InAsF6 (R-3) by r2SCAN+rVV10 -> cell volume per atom 14.4 Å3/atom
TlBiCdTe3 (R3m) by r2SCAN+rVV10 -> E_f -0.37 eV per atom
LiBF4 (I41/a) by r²SCAN -> r2SCAN high-frequency relative permittivity 1.77
Nb3Mn3Ge2Sb (P-62m) by GGA-PBE -> cell volume per atom 15.9 Å3/atom
pseudobrookite-type CoTi2O5 by GGA-PBE -> theoretical smallest direct band-gap energy Eg,dir 0.71 eV
LiMnSb (F-43m) by r2SCAN+rVV10 -> max. atomic moment 4.29 μ_B, magnetic polarization J 0.00 T, min(E_non-FM) − EFM -130.7 meV per magnetic atom
CsCr2Cl3F3 (P-1) by r2SCAN+U+rVV10 -> cell volume per atom 21.3 Å3/atom
Fe2MnGa (Fm-3m) by GGA-PBE -> max. atomic moment 2.29 μ_B, magnetic polarization J 0.00 T, magnitude of the spin polarisation P at the Fermi energy 0.0 %, min(E_non-FM) − EFM -18 meV per magnetic atom
NaMnTiTe4 (Pm) by r²SCAN -> cell volume per atom 30.3 Å3/atom
NiFe5O8 (Cm) by r2SCAN+U -> density ρ 5.09 g/cm3, formation energy with respect to competing phases 68 meV per atom
CuBF5 (P2_1) by r²SCAN -> E_f -2.47 eV per atom
PdPtF6 (R-3) by r²SCAN -> net magnetization 0.25 μ_B/atom; vs observed: saturation moment per atom = 0.212 μB (LiSbF6 type, 4.2 K, magnetization vs 1/H)
KAgThS3 (Cmcm) by r²SCAN -> net magnetization 0.00 μ_B/atom
RbFeO2 (I-42d) by r2SCAN linear response, Monte Carlo -> T_N (linear response) 1022 K
YNiP (P6_3/mmc) by r²SCAN -> E_f -1.33 eV per atom
Pa6Ni16Si7 (Fm-3m) by r²SCAN (remark: the magnetic order is undecided) -> max. atomic moment 0.19 μ_B, magnetic polarization J 0.04 T, magnitude of the spin polarisation P at the Fermi energy 12 %
Ba2LuO3F (Pnma) by HSEsol -> theoretical band gap 4.90 eV
NaFe11O16 (P2/m) by r2SCAN+U -> E_f -1.68 eV per atom
CaMg4ZnP4 (P3m1) by r2SCAN+rVV10 -> density ρ 2.77 g/cm3, formation energy with respect to competing phases 12 meV per atom, atomization energy per atom 3.43 eV per atom
RhVO4 (Pnc2), pH: 7 by a Pourbaix diagram (r2SCAN, with tabulated energies of ions and oxides) -> ΔG_pbx (pH 7, 1.23 V) 0.11 eV per atom, dissolved plus gaseous atom fraction on an O- and H-free basis (pH = 7, E = 1.23 V) 50 %, volume of oxygen-bearing solid decomposition products relative to the original volume at 1.23 V and pH 7 0.5
V3CAs (Cmcm) by r²SCAN -> theoretical band gap 0.00 eV
Li2Ba2Te3 (R-3m) by GGA-PBE -> theoretical band gap 1.91 eV
KCuSe2 (Pmmm) by r²SCAN -> density ρ 3.97 g/cm3, formation energy with respect to competing phases 39 meV per atom, atomization energy per atom 3.11 eV per atom, N(EF) 0.23 per eV per atom
CsSrCl3 (Imma) by r2SCAN+rVV10 -> cell volume per atom 34.8 Å3/atom